First-principles data

Formula	Symmetry	System	Method	Remark	Result	measured
Na2CrO4	I-42m	neutral Cr vacancy, 28-atom cell	TPSS	-	total spin moment per cell 6 Bohr magnetons; maximum spin magnetic moment on a single atom 1.225 Bohr magnetons	-
WNi4	C2/m	gold substituting for nickel, sublattice concentration 1/24	r²SCAN	-	density of states within about 0.4 eV of the Fermi energy 0.925 states/eV per atom	-
Hf4RhCu	P4/mmm	-	vdW-DF-C09	-	density of states within about 0.4 eV of the Fermi energy 0.699 states/eV per atom	-
Na3InCl6	R-3	neutral sodium self-interstitial, cell size N_atoms = 30	PBEsol+D3(BJ)	-	total spin moment per cell 0.999 Bohr magnetons; maximum spin magnetic moment on a single atom 0.273 Bohr magnetons	-
ordered In0.6Al0.4P0.4As0.6	Imm2	neutral arsenic self-interstitial, vs. pure elements, 30 atoms/cell	r²SCAN	-	formation enthalpy 3.0 eV	-
ordered ZrCuSi0.25Ge0.75As	I-42m	-	GGA-PBEsol	-	formation energy from the elements -0.7 eV per atom	-
L12 NbRu3	-	-	r²SCAN+SOC	-	density of states within about 0.4 eV of the Fermi energy 1.058 states/eV per atom	-
BaAuGa2	Cmcm	(001) face, slab thickness = 3.6 Å	GGA-PBEsol	-	γ_surf 0.9 J m⁻²	-
MnCu4ZnAl2	P4/mmm	neutral Zn-on-Cu antisite, 32-atom cell, from the pure elements	r²SCAN	doubtful: it includes the strain energy of another functional's geometry	formation enthalpy 0.4 eV	-
Cu2HgSiSTe3	Cm	antimony substituting for tellurium (site 1 of 2), sublattice concentration 1/12	rev-vdW-DF2	doubtful: it includes the strain energy of another functional's geometry	substitution energy E_sub 0.6 eV	-
L12 FePd3	Pm-3m	bismuth substituting for palladium, sublattice concentration 1/24	HSE	doubtful	total spin moment per cell 34.24 Bohr magnetons	-
ilmenite-type CaSnO3	-	tellurium substituting for tin, sublattice concentration 1/6	HSE	-	theoretical largest Eg near the Fermi energy 2.659 eV; theoretical gap between the highest occupied and lowest unoccupied levels 2.659 eV	undoped CaSnO3 (R-3): band gap = 4.4 eV (powder, optical absorption)
La4SnPbGe4	P4/m	-	HSE	-	theoretical E_gap 0.0 eV	-
KBiSTe	R3m	-	GGA-PBEsol	doubtful	hole effective mass (harmonic mean over directions) 0.340 m_e	-
Mg4Zn3O7	Imm2	chlorine substituting for oxygen (site 2 of 7), 14.3% Cl doping	r²SCAN	-	theoretical gap between the highest occupied and lowest unoccupied levels 0.000 eV	-
LiScPdSn	F-43m	neutral tin vacancy, cell size N_atoms = 32	HSE	-	theoretical gap between the highest occupied and lowest unoccupied levels 0.000 eV	-
CaCo2As2	I4/mmm	(101) face, slab thickness = 7.4 Å	GGA-PBEsol	-	work function 4.5 eV	-
V6RhCo	Pm-3	neutral cobalt-on-vanadium antisite, cell size N_atoms = 32	HISS	-	density of states within about 0.4 eV of the Fermi energy 0.484 states/eV per atom	-
LiAc2FeO6	Fm-3m	neutral lithium-on-iron antisite, cell size N_atoms = 40	HSE	not the ground state	theoretical gap between the highest occupied and lowest unoccupied levels 0.928 eV; total spin moment per cell 13 Bohr magnetons; maximum spin magnetic moment on a single atom 2.784 Bohr magnetons	-
KAg2SbSe4	I-42m	(100) face, slab thickness = 17.5 Å	GGA-PBEsol	doubtful: the cells may differ in a second way, such as a distortion that only some of them made, so their differences needn't come from the stated change	theoretical direct band gap 0.279 eV	-
Sc4WRu5	P4/mmm	(110) face, slab thickness = 6.6 Å	PET-MAD-S 1.6 (machine-learned potential)	-	γ_surf 2.4 J m⁻²	-
LaScTiIr2	I-4m2	(100) face, slab thickness = 8.5 Å	optB86b-vdW	-	theoretical E_gap 0.0 eV	-
AgAlSe2	Pna21	-	PET-OMAD-S (machine-learned potential)	-	V/N 24 Å3/atom	AgAlSe2 (I-42d): volume = 23.83 Å³/atom (diffraction)
ordered TiTe1.5Se1.5	Pm	-	r²SCAN+rVV10	doubtful: it includes the strain energy of another functional's geometry	formation energy from the elements -0.8 eV per atom	-
ordered Cd0.8Hg0.2S0.2Se0.8	Imm2	(100) face, slab thickness = 6.4 Å	GGA-PBEsol	-	theoretical direct band gap 1.179 eV	-
Rb2PdSSe	Cmc21	-	PET-MAD-S 1.6 (machine-learned potential)	-	Hill-averaged shear modulus GH 10.44 GPa; aggregate Young's modulus Y (VRH) 28.24 GPa; Poisson's ratio (Voigt–Reuss–Hill average) 0.352; polycrystalline P-wave velocity 3.193 km s⁻¹; S-wave velocity of the polycrystalline material 1.527 km s⁻¹; elastic-constant Debye temperature TD 166.8 K	-
SnGe8Si	R3m	-	HSE	-	density of states within about 0.4 eV of the Fermi energy 0.021 states/eV per atom	-
SrNi2Ga2	I4/mmm	-	GGA-PBEsol	-	formation energy from the elements -0.4 eV per atom	-
wurtzite-kesterite Cu2ZnSiS4	-	antimony substituting for silicon, sublattice concentration 1/4	GGA-PBEsol	-	total spin moment per cell 0.919 Bohr magnetons; maximum spin magnetic moment on a single atom 0.108 Bohr magnetons	-
MnIr3Al2	P4/mmm	-	r²SCAN	-	lattice parameter along the a axis 2.990 Å; lattice parameter c 9.179 Å	-
hexagonal CuS	-	-	mBEEF	-	density of states within about 0.4 eV of the Fermi energy 0.338 states/eV per atom	-
Ti4IrRh	P4/mmm	neutral rhodium-on-iridium antisite, vs. pure elements, 24 atoms/cell	vdW-DF-cx	doubtful: it includes the strain energy of another functional's geometry	formation enthalpy 0.3 eV	-